Calculations on BiSb3Se6 (P21/m) with r2SCANh yield a net magnetic moment μ of 0.0 μB/atom.
With r2SCAN, we obtain for the (21-30) surface of Zr5Sn3Si (P63/mcm) a WF of 4.1 eV.
With r2SCAN, we obtain for double perovskite Ca2MnReO6 (P21/c) a calculated direct gap E_g^dir of 0.34 eV.
With r2SCAN, we obtain for Os2Si (Pnma) a K_0 of 333 GPa.
Calculations on CaPb3Te4 (R-3m) with HSE06 yield a calculated direct gap E_g^dir of 1.47 eV and a calculated electronic band gap E_g with SOC included of 0.53 eV.
With LDA, we obtain for Ca3Rh4Ga4 (I-43m) (compare: mixture) a volume V calculated within the local density approximation (LDA) of 19.01 A^3/atom and a LDA formation energy of -0.685 eV/atom.
With r2SCAN, we obtain for full-Heusler Co2MnSi(110) a carbon adsorption energy calculated with the r²SCAN functional of 1.749 eV, an E_ads of CH3 (r2SCAN) of 0.21 eV and a r²SCAN adsorption energy difference ΔE_C − ΔE_CH3 of 1.54 eV.
Calculations on Cl_i in TiMoAl6 (P4/mmm) with r2SCAN yield a V(host + one Cl atom) − V(host) of 27.7 Å³ and a change in the cell's net magnetic moment due to a single chlorine interstitial of 0.00 μ_B.
Calculations on Ca7CuV8O16 (C2) with HSE06 yield a net magnetic moment μ of 0.2 μB/atom.
Calculations on Co2Pt3 (R-3m) with r2SCAN yield a net magnetic moment μ of 0.0 μB/atom.
With r2SCAN, we obtain for Sr3Cu20Sb11 (F-43m) a formation enthalpy of -0.2 eV/atom.
Calculations on interstitial S in zinc-blende InSb (F-43m) with the study of a defect (r2SCAN, against HSE06's band edges) yield a ΔE_f of the defect at midgap under optimal growth conditions for its formation of 1.44 eV and a formation energy of the interstitial with the Fermi level at midgap, referenced to the pure element of 0.45 eV.
With r2SCAN+U, we obtain for O_i in Mn2SiO4 (Pnma) a binding energy E_b of one inserted O atom of 0.03 eV and a V(host + one O atom) − V(host) of 0.5 Å³.
With r2SCAN, we obtain for MgSnO3 (Cmcm) a formation enthalpy of -2.2 eV/atom.
Calculations on ThNi2 (P6/mmm) with PBEsol yield a cell volume per atom of 18 A^3/atom. As measured, it has a volume of 17.50 Å³/atom (diffraction).
With r2SCAN, we obtain for Mo4Cr3 (I4/mmm) a cell volume per atom of 14 A^3/atom.
With r2SCAN+rVV10, we obtain for Zr2CSe MAX phase(0001) a surface formation energy of 1.7 J/m2.
Calculations on NbW(110) (Cmmm) with r2SCAN+rVV10 yield a surface formation energy of 3.5 J/m2.
Calculations on NiAuSb2(10-10) (P-3m1) with RPA, on RPBE's structures yield a RPA adsorption energy of OH of 0.49 eV.
Calculations on P_i in Sr7W4O19 (C2/m) with the study of a defect (r2SCAN, against HSE06's band edges, with one trapped carrier's self-interaction removed) yield a ΔE_f of the defect at midgap under optimal growth conditions for its formation of -0.77 eV and a formation energy of the interstitial with the Fermi level at midgap, referenced to the pure element of -2.58 eV.
With r2SCAN+rVV10, we obtain for CuCd2AlTe4 (I-42m) a formation enthalpy of -0.4 eV/atom.
With HSE06, as a correction to r2SCAN+rVV10, we obtain for a (001)-oriented surface of tarbuttite (Zn2(PO4)(OH)) an E_vac − E_VBM (HSE06) of 8.24 eV and an electron affinity χ of the lowest-energy surface calculated with HSE06 of 2.82 eV.
Calculations on Ag2Ti4O9 (C2/m) with DD-r2SCANH with spin-orbit coupling yield a calculated bandgap energy of 3.5 eV.
With r2SCAN+rVV10, we obtain for V3Si2O8(10-1) (P21/c) a WF of 4.9 eV.